Formula & Space group & Case & Theory & Result & observed \\
\hline
LiH & Fm-3m & +2% biaxial strain in the (001) plane & DFT (PBEsol) & lowest zone-center optical phonon frequency (negative if imaginary) 542.1 cm⁻¹; orientationally averaged electronic relative permittivity ε_r,∞ 4.624; polarization-averaged long-wavelength refractive index 2.150; birefringence (n_e − n_o) -0.050 & unstrained LiH (Fm-3m): electronic permittivity 3.61, refractive index 1.9 (prism indices at 436-589 nm extrapolated to infinite wavelength) \\
Zr4S7Se & R3m & - & PET-MAD-S 1.6 (machine-learned potential) & lowest zone-center optical phonon frequency (negative if imaginary) 61.52 cm⁻¹ & - \\
Cd2HgSeTe2 & I-4m2 & - & MACE-MPA-0 (machine-learned potential) & lowest zone-center optical phonon frequency (negative if imaginary) 26.41 cm⁻¹ & - \\
CaSe2 & I4/mmm & +2% [001] uniaxial strain & rVV10 & lowest zone-center optical phonon frequency (negative if imaginary) 24.62 cm⁻¹ & - \\
B2 ScRu & - & biaxially strained by +1.5% in the (001) plane & CHGNet 0.3.0 (machine-learned potential) & lowest zone-center optical phonon frequency (negative if imaginary) 104.3 cm⁻¹ & - \\
K2Ag2SeTe & P4mm & - & DFT (PBEsol) & lowest zone-center optical phonon frequency (negative if imaginary) 22.38 cm⁻¹ & - \\
AlZrCN & P4/mmm & - & PET-OMAD-S (machine-learned potential) & lowest zone-center optical phonon frequency (negative if imaginary) 98.11 cm⁻¹ & - \\
WMoS4 & P-6m2 & biaxially strained by +1.5% in the (0001) plane & optB88-vdW & lowest zone-center optical phonon frequency (negative if imaginary) 20.62 cm⁻¹ & - \\